Simulation summary

At the PBE level, WMoCo6 (space group P-6m2) (-1% uniaxial strain along [11-20]) shows a total magnetic moment per atom of 0.2 μB per atom.
At the PBE level, Ti₃Sn intermetallic (space group Fm-3m, No. 225) shows a total magnetic moment per atom of 0.4 μB per atom.
According to RPBE, Mn₂FeNi₃ intermetallic (space group Pmmm, No. 47) (+4.5% shear strain between [010] and [100]) has a total magnetic moment per atom of 2.0 μB per atom.
At the LDA level, K₂AgMnF₆ (potassium silver manganese fluoride) (space group Fm-3m, No. 225) shows a total magnetic moment per atom of 0.4 μB per atom.
At the rev-vdW-DF2 level, VReSe4 (space group P-6m2) (at 1.5 GPa) shows a total magnetic moment per atom of 0.1 μB per atom.
At the PBE level, Co₂OTe (space group P3m1, No. 156) shows a total magnetic moment per atom of 0.7 μB per atom.
According to PBE, D03 Mn₃Ga (+1% biaxial strain in the (001) plane) (remark: not the ground state) has a total magnetic moment per atom of 1.0 μB per atom. When Mn3Ga (cubic D0_3, Fm-3m) is measured, the saturation moment per atom is 0.133 μB (film, 300 K, on V-buffered MgO, possible atomic disorder).
At the PBEsol level, MnCo3 (space group P4/mmm) shows a total magnetic moment per atom of 2.0 μB per atom. As measured, Co0.75Mn0.25 (alloy, Fm-3m) has a saturation moment per atom of 0.5 μB (magnetisation).
According to PBEsol, half-Heusler ErNiSb (space group F-43m, No. 216) (-2.25% biaxial strain in the (001) plane) has a total magnetic moment per atom of 0.9 μB per atom.
At the AM05 level, HgV₂P₄O₁₄ (space group P-1, No. 2) (-3% biaxial strain in the (010) plane) shows a total magnetic moment per atom of 0.1 μB per atom.
According to r2SCAN, La₂FeAlO₆ (lanthanum iron aluminum oxide) (space group P4/mmm, No. 123) (remark: doubtful) has a total magnetic moment per atom of 0.4 μB per atom.
According to LDA, Fe₈CN (space group Fm-3m, No. 225) has a total magnetic moment per atom of 1.5 μB per atom.
According to r2SCAN, Ti₂VS₄Se₂ (space group P3m1, No. 156) has a total magnetic moment per atom of 0.1 μB per atom.
At the PBEsol level, CaTi₃O₆ (calcium titanium oxide) (space group P4/mmm, No. 123) (on the lattice of BaTi3O6) shows a total magnetic moment per atom of 0.2 μB per atom.
According to SCAN, Ba₂LaFe₃O₉ (barium lanthanum iron oxide) (space group P-3m1, No. 164) has a total magnetic moment per atom of 0.8 μB per atom.
At the PBEsol level, Ti₄Rh₅Ni intermetallic (space group P4/mmm, No. 123) shows a total magnetic moment per atom of 0.0 μB per atom.
At the r2SCAN level, Li₂NiMn₃O₈ (lithium nickel manganese oxide) (space group R-3m, No. 166) (+1% biaxial strain in the (0001) plane) (remark: not the ground state) shows a total magnetic moment per atom of 0.8 μB per atom. In experiments on unstrained LiNi0.5Mn1.5O4 (alloy, spinel), the saturation moment per atom is 0.469 μB (4.2 K).
At the r²SCAN+rVV10 level, VPt₂Se₆ (vanadium platinum selenide) (space group C2/m, No. 12) shows a total magnetic moment per atom of 0.2 μB per atom.
According to PBE, YNiAl3 (space group Pnma) has a total magnetic moment per atom of 0.0 μB per atom.
At the LDA level, FeCo₆ intermetallic (space group Cmcm, No. 63) shows a total magnetic moment per atom of 1.7 μB per atom.
According to LDA, VWS2Se2 (space group P3m1) has a total magnetic moment per atom of 0.0 μB per atom.
According to LDA, MnS₂ (manganese disulfide) (space group Pa-3, No. 205) has a total magnetic moment per atom of 0.3 μB per atom.
According to PW91, K₃MoBr₆ (potassium molybdenum bromide) (space group Fm-3m, No. 225) has a total magnetic moment per atom of 0.3 μB per atom.
According to LDA, Bi₂FeAlO₆ (bismuth iron aluminum oxide) (space group R3, No. 146) (+3% biaxial strain in the (0001) plane) (remark: not the ground state) has a total magnetic moment per atom of 0.5 μB per atom.